Simulation summary

Crystal & Space group & System & Functional & Mean atomic volume [A^3/atom] & experimental value \\
\hline
Al5C3N & P63mc & +1% uniaxial strain along [11-20] & vdW-DF3-opt2 & 11.6 & unstrained Al5C3N (P63mc): volume = 11.22 Å³/atom (diffraction) \\